First-principles data

With r2SCAN+U with independent particles and HSE06's gap, where absorption reaches 1 per μm, we obtain for MnMo2O4 (space group R-3m) (gap: HSE06, wavelength: 589, thickness: 500) (remark: by direct transitions alone, 0.55 eV above the indirect gap) a photon energy at α = 1 × 10⁴ cm⁻¹ of 3.15 eV.
With PBE, we obtain for hexagonal antiperovskite cesium auride oxide a crystallographic density Dx of 4.97 g/cm³, a decomposition energy ΔEd (compound minus competing phases) of -37 meV atom⁻¹ and a cohesive energy per atom of 2.42 eV/atom.
With PBE, we obtain for Na2LiAs (space group P63/mmc) a heat of formation of -0.52 eV/atom.
Calculations on YbSbO4 (space group I41md) with the Hubbard-I limit (on PBEsol, with multiplets scaled to measurement) yield a valence state of the f-block ion (Hubbard-I limit) of 3 and a Hubbard-I charge-transfer energy ΔCT (filled bands → f shell) of 4.3 eV.
With r2SCAN+U, we obtain for Mg4Ni2GeO8 (space group I4/mmm) a maximum altermagnetic splitting ΔE_max of 0.58 eV, a mean altermagnetic spin-splitting energy ⟨ΔE⟩ of 0.063 eV and an E(lowest non-altermagnetic order) − E(lowest altermagnetic order) of 29.3 meV per magnetic atom.
With r2SCAN, we obtain for NaB3CN2 (space group Cmcm) a total magnetic moment per atom of 0.00 Bohr magnetons per atom.
Calculations on double perovskite La2MgRuO6 with r2SCAN yield a total magnetic moment per atom of 0.20 Bohr magnetons per atom.
Calculations on SiBCP (space group R3m) with PBE yield a compression modulus of 180 GPa.